DFT results

Task: estimate the PBE result for spinel Sn3N4 (Fd-3m).
Answer: calculated electronic band gap 0.61 eV
Measurements on Sn3N4 (Fd-3m) find a band gap of 1.55 eV (γ, spinel).

Q: What does RPBE give for Fe5Co4Pd (P4/m)?
A: The calculated electronic band gap is 0.00 eV.

Task: estimate the GW (G0W0@PBEsol) result for In₂Ga₂SSe₃ (P3m1, No. 156).
Answer: calculated electronic band gap 1.08 eV

Q: What does PBE0@PBE give for Ba₃Sn₂ (P4₃2₁2, No. 96) (+1% uniaxial strain along [001]) (remark: doubtful: the k-points may have missed a band edge, or a crossing of bands)?
A: The calculated electronic band gap is 1.46 eV.

Task: estimate the PBE result for Ba₂S₃ (I4₁md, No. 109).
Answer: calculated electronic band gap 1.61 eV

Task: estimate the HSE06+D3(BJ) result for Bi2TeI (R-3m) (-1.2% biaxial strain in the (0001) plane) (remark: doubtful: the step to a band edge, which was taken from another method's bands, may not hold here).
Answer: calculated electronic band gap 0.29 eV

Task: estimate the LDA result for Al₃As₂Sb (C222, No. 21).
Answer: calculated electronic band gap 0.80 eV

Task: estimate the HSE06 result for ordered In₀.₅Ga₀.₅P (P4̄m2, No. 115) (on the lattice of InGaAs2).
Answer: calculated electronic band gap 1.11 eV
In the lab, unstrained In0.5Ga0.5P (alloy) shows a band gap of 1.99 eV (13 K, direct).

Q: What does GFN1-xTB (tight binding) give for Cu3AuCl4 (I4/mmm)?
A: The calculated electronic band gap is 0.00 eV.

Task: estimate the PBEsol result for Zr4GeSb7 (Pm) (-0.8% biaxial strain in the (001) plane).
Answer: calculated electronic band gap 0.00 eV

Q: What does PBEsol give for HfZr3S8 (I-42m) (at 1.5 GPa)?
A: The calculated electronic band gap is 0.79 eV.

Task: estimate the HSE03 result for VTaO₄ (Cmc2₁, No. 36).
Answer: calculated electronic band gap 3.24 eV

Task: estimate the PBE result for ordered Ga₁.₅Al₀.₅O₃ (Cm, No. 8).
Answer: calculated electronic band gap 2.74 eV
As measured, Ga1.5Al0.5O3 (alloy, monoclinic beta, C2/m) has a band gap of 5.15 eV (film, XPS energy loss onset).

Q: What does WC give for AgAuSb (P4/nmm, No. 129)?
A: The calculated electronic band gap is 0.00 eV.

Q: What does r²SCAN give for WO₃ (Pm3̄m, No. 221)?
A: The calculated electronic band gap is 0.92 eV.
In the lab, WO3 (P21/c) shows a band gap of 2.72 eV.

Q: What does GW (G0W0@PBE) give for cubic CdF₂ (+2% biaxial strain in the (111) plane)?
A: The calculated electronic band gap is 5.25 eV.
Experiment gives unstrained CdF2 (cubic fluorite, Fm-3m) a band gap of 8.0 eV.

Q: What does PW91 give for TiVZn₆ (P4/mmm, No. 123) (+1.5% uniaxial strain along [110])?
A: The calculated electronic band gap is 0.00 eV.

Q: What does PBE give for Pd₆Ge₂Si (P6̄2m, No. 189) (+3.6% biaxial strain in the (0001) plane)?
A: The calculated electronic band gap is 0.00 eV.

Task: estimate the PBE result for Mo₂Rh (Fm3̄m, No. 225).
Answer: calculated electronic band gap 0.00 eV

Task: estimate the r²SCAN result for ordered GaP₀.₅Sb₀.₅ (P4/mmm, No. 123).
Answer: calculated electronic band gap 0.00 eV

Task: estimate the PBE result for AlTaO₄ (P4̄m2, No. 115).
Answer: calculated electronic band gap 3.07 eV

Q: What does rSCAN give for RbCdBr₃ (P6₃mc, No. 186)?
A: The calculated electronic band gap is 3.39 eV.

Q: What does optB88-vdW give for Cu₄InGa₃O₈ (P3̄m1, No. 164) (+2% biaxial strain in the (10-10) plane, other dimensions held)?
A: The calculated electronic band gap is 0.44 eV.

Task: estimate the GW (G0W0@PBE) result for zincblende AlP (-1.5% uniaxial strain along [110]).
Answer: calculated electronic band gap 2.21 eV
In experiments on unstrained AlP (F-43m), the band gap is 2.45 eV (300 K, indirect absorption edge).

Q: What does PBE0@PBE give for chalcopyrite BeSnAs₂ (+1% uniaxial strain along [110], other dimensions held)?
A: The calculated electronic band gap is 1.77 eV.

Q: What does PBEsol give for SnGePb12 (R3m)?
A: The calculated electronic band gap is 0.00 eV.

Q: What does LDA give for VW₂N₃ (R32, No. 155) (-2.4% biaxial strain in the (0001) plane)?
A: The calculated electronic band gap is 0.00 eV.

Task: estimate the HSE06 result for AlInGa2O6 (R3).
Answer: calculated electronic band gap 4.40 eV

Task: estimate the PBE result for AgNiAl₂ (R3m, No. 160).
Answer: calculated electronic band gap 0.00 eV

Q: What does r²SCAN+D3(BJ) give for WTe2 (Pmn21) (-1.2% biaxial strain in the (001) plane)?
A: The calculated electronic band gap is 0.00 eV.
Measurements on WTe2 (1T' monolayer, Pmn21) find a band gap of 0.06 eV (monolayer, film, doped, ARPES).

Task: estimate the HSE03 result for MgSnN₂ (P3m1, No. 156) (-2% biaxial strain in the (0001) plane).
Answer: calculated electronic band gap 0.58 eV
In the lab, unstrained MgSnN2 (alloy, Fm-3m) shows a band gap of 2.3 eV.

Task: estimate the PBE0@PBE result for KO₃Br (R3m, No. 160) (+2.4% uniaxial strain along [1-100], other dimensions held).
Answer: calculated electronic band gap 6.35 eV